formula, space group, case, theory, remark, result, observed
La2Ni2In, "P4/mbm, No. 127", "[100], [001] shear strain component = +3.38%", r²SCAN, -, density of states within about 0.2 eV of the Fermi level 0.665 states/eV per atom; energy relative to the unstrained cell 2.957 meV/atom; shear stress 1.242 GPa, -
BaV2B2O7, Cmcm, -, PBE+U, -, volume 13.2 Å³ per atom, -
Pb2ZrRuO6, Pmm2, -, r²SCAN, -, net magnetic moment 0.20 μB per atom, -
ThCoGa4, Cmcm, -, r²SCAN+SOC, -, density of states within about 0.4 eV of the Fermi level 0.382 states/eV per atom, -
ZrTi3O8, P-4m2, -1.5% uniaxial strain along [001], rigid-ion Morse (force field), -, "energy relative to the unstrained cell 1.546 meV/atom; uniaxial stress, positive in tension -2.722 GPa", -
Ag2ZnIn2S5, "P3m1, No. 156", -, PBE+D3(BJ), -, density of states within about 0.4 eV of the Fermi level 0.307 states/eV per atom, -
tetragonal perovskite lead titanate, -, -, GGA-PBE, -, density 7.146 g/cm³; mean distance to the nearest neighbour 1.990 Å; lattice constant a 3.840 Å; lattice constant c 4.775 Å; mean distance from the Pb site to its 12 nearest neighbours 2.929 Å, "density 7.9 g/cm³ (single crystal), a = 3.9 Å (tetragonal perovskite, ceramic, 300 K, powder XRD)"
Pd4GeSi, P-6m2, at 6 GPa, SCAN, -, density of states within about 0.2 eV of the Fermi level 0.446 states/eV per atom, -
KMnCO3F, P-6m2, -, r²SCAN, not the ground state, formation energy -2.07 eV per atom, -
Ga2AlPAs2, P3m1, -, r²SCAN, -, lowest optical phonon at the zone centre (negative if imaginary) 60.91 cm⁻¹, -
hafnium disulfide, "P63mc, No. 186", -, GGA-PBE, -, hole mass (harmonic mean over directions) 0.793 m_e, -
NiAs-type MoN, P63/mmc, +1% uniaxial strain along [1-100], LDA, -, "density of states within about 0.2 eV of the Fermi level 0.456 states/eV per atom; mean Fermi velocity 7.027 10⁵ m/s; energy relative to the unstrained cell 1.377 meV/atom; uniaxial stress, positive in tension 5.045 GPa", -
MnFePtNi, "P4mm, No. 99", "(100) in-plane biaxial strain of +3%, no out-of-plane cell relaxation", LDA, -, mean distance to the nearest neighbour 2.528 Å; shortest distance from Fe to its first shell of neighbours 2.475 Å; longest distance from Fe to its first shell of neighbours 2.686 Å, -
Sb2S2Te, "I4/mmm, No. 139", -, rSCAN, doubtful, density of states within about 0.2 eV of the Fermi level 0.115 states/eV per atom, -
CoSi, P63/mmc, -, GGA-PBEsol, -, formation energy -0.46 eV per atom, "CoSi (FeSi type, P213): formation enthalpy -24 kcal/mol"
ordered MoS0.25Se1.75, "P3m1, No. 156", "(0001) in-plane biaxial strain of -3.6%, no out-of-plane cell relaxation", LDA, -, calculated band gap 0.55 eV, -
cotunnite-type SrH2, Pnma, "-3.6% biaxial strain in the (001) plane, other dimensions held", RPBE, -, hole mass (harmonic mean over directions) 2.405 m_e, -
WPtPd, "Imm2, No. 44", -2.4% biaxial strain parallel to (001), GGA-PBEsol, -, longest distance from W to its first shell of neighbours 2.825 Å; strain normal to the (001) plane 1.908 %, -
CoAgCu2, "R3m, No. 160", -, SevenNet-l3i5 (machine-learned potential), -, formation energy 0.21 eV per atom, -
In4C2Ge, R3m, at 3 GPa, r²SCAN, doubtful, density of states at the Fermi level 0.268 states/eV per atom, -
ordered Ga0.25Al0.75P0.25Sb0.5As0.25, "Pm, No. 6", -, LDA, -, calculated band gap 0.70 eV, -
AgCd2CCl, "P4/mmm, No. 123", "[100], [001] shear strain component = +1.5%", MACE-MPA-0 (machine-learned potential), -, energy relative to the unstrained cell 0.192 meV/atom; shear stress 0.212 GPa, -
Sb2Se2Te, "R-3m, No. 166", +2% biaxial strain parallel to (0001), PBE+D3(BJ), -, volume 28.3 Å³ per atom, unstrained Sb2Se2Te (R3m): volume 28.79 Å³/atom (diffraction)
TiGeSi2O8, "P3m1, No. 156", under an applied pressure of 5 GPa, PBEsol+U, -, mean electron effective mass 1.04 electron masses, -
Fe2PtNi, "Pmmm, No. 47", -, revPBE, -, density of states within about 0.2 eV of the Fermi level 0.595 states/eV per atom; mean Fermi velocity 4.302 10⁵ m/s; spin polarisation near the Fermi level -41.98 %; largest spin moment on one atom 2.727 μB, -
BAl3As4, "Amm2, No. 38", -1.5% biaxial strain parallel to (100), GGA-PBEsol, -, mean electron effective mass 0.18 electron masses, -
ZrAg, R-3m, -, LDA, -, formation energy 0.04 eV per atom, -
NiGa2SnO6, "P-6m2, No. 187", -, CHGNet 0.3.0 (machine-learned potential), -, volume 11.8 Å³ per atom, -
BaPb3, "R-3m, No. 166", -0.75% biaxial strain parallel to (0001), r²SCAN, -, "density of states within about 0.4 eV of the Fermi level 0.470 states/eV per atom; mean in-plane stress, positive in tension -0.487 GPa", -
Ba4Se3S5, P1, -, HSE06@PBE, -, calculated band gap 2.17 eV, -
δ-CsPbI3, Pnma, -, GGA-PBEsol, -, calculated smallest direct gap 2.433 eV, -
Ga2AlAsSb2, P3m1, -, PET-OMat-S (machine-learned potential), -, formation energy -0.19 eV per atom, -